DFT results

Q: What does r²SCAN give for B3As2Sb (I-4m2) (remark: without LO-TO splitting)?
A: The highest-frequency Γ mode without LO–TO splitting is 695 cm^-1.

Task: estimate the rVV10 result for Hf2SnS4TeSe (Cm) (+2.25% shear strain between [100] and [010]) (remark: without LO-TO splitting).
Answer: highest-frequency Γ mode without LO–TO splitting 304 cm^-1

Q: What does PBEsol give for Mg3PBr3 (No. 221) (remark: without LO-TO splitting)?
A: The highest-frequency Γ mode without LO–TO splitting is 254 cm^-1.

Q: What does CHGNet 0.3.0 (machine-learned potential) give for GeCu2O4 (No. 70) (remark: without LO-TO splitting)?
A: The highest-frequency Γ mode without LO–TO splitting is 684 cm^-1.

Task: estimate the r²SCAN result for MoPt (No. 51) ((010) plane strained biaxially by -1.6%) (remark: without LO-TO splitting).
Answer: highest-frequency Γ mode without LO–TO splitting 237 cm^-1

Q: What does r²SCAN give for low cristobalite (SiO2) (uniaxially strained by +1% along [001]) (remark: without LO-TO splitting)?
A: The highest-frequency Γ mode without LO–TO splitting is 1204 cm^-1.
Experimentally, unstrained SiO2 (P41212) has a highest zone-centre phonon of 1196 cm⁻¹ (powder, infrared spectroscopy).

Task: estimate the rigid-ion Morse (force field) result for SrMgO2 (No. 152) (in the unit cell of BaMgO2) (remark: without LO-TO splitting).
Answer: highest-frequency Γ mode without LO–TO splitting 582 cm^-1

Q: What does r²SCAN give for Sc2Zr2CoNiZn2 (No. 107) (8 GPa) (remark: without LO-TO splitting)?
A: The highest-frequency Γ mode without LO–TO splitting is 285 cm^-1.